Calculated properties

rhombohedral HoOF, (0001)-oriented surface, slab thickness = 6.3 Å
functional: HSEsol
net magnetic moment: 1.33 μB/atom

tetragonal Y$_{2}$CoAg (space group P4/mmm), (110)-oriented surface, slab thickness = 4.7 Å
functional: hybrid DFT (HSE06)
net magnetic moment: 0.21 μB/atom

Ti5V3O16 (space group P1)
functional: BEEF-vdW
net magnetic moment: 0.12 μB/atom

CrIr5 (space group P-62m), (10-10) surface, 4.1 Å film
functional: DFT-PBEsol
net magnetic moment: 0.36 μB/atom

hexagonal Nb$_{2}$RuCo$_{3}$ (space group P6$_{3}$/mmc), (10-10)-oriented surface, slab thickness = 8.2 Å
functional: hybrid DFT (HSE06)
net magnetic moment: 0.99 μB/atom

WTi2VO8 (space group Cmmm)
functional: hybrid DFT (HSE06)
remark: not the ground state
net magnetic moment: 0.25 μB/atom

orthorhombic Rh$_{2}$Ni$_{3}$ (space group Immm)
functional: hybrid DFT (HSE06)
net magnetic moment: 1.00 μB/atom

trigonal BaIrPdO$_{6}$ (space group P312)
functional: HSE12s
net magnetic moment: 0.33 μB/atom

tetragonal UAsS (space group P4/nmm)
functional: hybrid DFT (HSE06)
net magnetic moment: 0.89 μB/atom
measured: saturation moment per atom = 0.39 μB (4.2 K, spontaneous moment from easy-axis magnetisation)

inverse trirutile WV$_{2}$O$_{6}$
functional: BEEF-vdW
net magnetic moment: 0.44 μB/atom

hexagonal MnNi$_{3}$ (space group P6$_{3}$/mmc)
functional: rev-vdW-DF2
net magnetic moment: 1.22 μB/atom
measured: MnNi3 (phase not stated): saturation moment per atom = 1.02 μB

orthorhombic CoNiSi (space group Pnma), (001)-oriented surface, slab thickness = 3.5 Å
functional: DFT-PBEsol
net magnetic moment: 0.29 μB/atom

CrSiTe3 (space group R-3), sheet, 2 layers
functional: rSCAN
net magnetic moment: 0.60 μB/atom

monoclinic CuMnBiSe$_{3}$ (space group P2$_{1}$/m)
functional: HLE16
remark: not the ground state
net magnetic moment: 0.83 μB/atom

hexagonal MoCo$_{5}$ (space group P-62m), (10-10)-oriented surface, slab thickness = 7.5 Å
functional: r2SCAN+rVV10
net magnetic moment: 1.30 μB/atom

Cs$_{2}$TlMnCl$_{6}$, (110) slab, ~8 Å thick, indexed on the ordered crystal's axes, outermost Cl replaced by Br
functional: DFT (r2SCAN)
net magnetic moment: 0.40 μB/atom

PdNiCu2 (space group R-3m), (11-20) surface, 7.8 Å film
functional: DFT-PBEsol
net magnetic moment: 0.10 μB/atom

Yb3Co (space group Pnma), (100) surface, 3.6 Å film
functional: r2SCAN+SOC
remark: 4f moments left out
net magnetic moment: 0.28 μB/atom

orthorhombic FeCo$_{5}$Al$_{6}$ (space group Cmmm), (010)-oriented surface, slab thickness = 6.0 Å
functional: r2SCAN+rVV10
net magnetic moment: 0.48 μB/atom

monoclinic V$_{2}$CdBr$_{6}$ (space group C2/m), free-standing 2D crystal, layer count 2
functional: DFT (LDA)
remark: not the ground state
net magnetic moment: 0.67 μB/atom

CaMnF6 (space group C2/m), (100) surface, 7.8 Å film
functional: optPBE-vdW
net magnetic moment: 0.38 μB/atom

tetragonal Hf$_{3}$Mn$_{2}$Pd (space group P4/mmm), (110)-oriented surface, slab thickness = 6.7 Å
functional: HSEsol
net magnetic moment: 0.74 μB/atom

Ca2Ru3O8 (space group C2/m), (110) surface, 9.9 Å film
functional: DFT (r2SCAN)
net magnetic moment: 0.23 μB/atom

trigonal CoPd$_{4}$Ni$_{3}$ (space group P3m1), (11-20)-oriented surface, slab thickness = 5.3 Å
functional: DFT-PBEsol
net magnetic moment: 0.66 μB/atom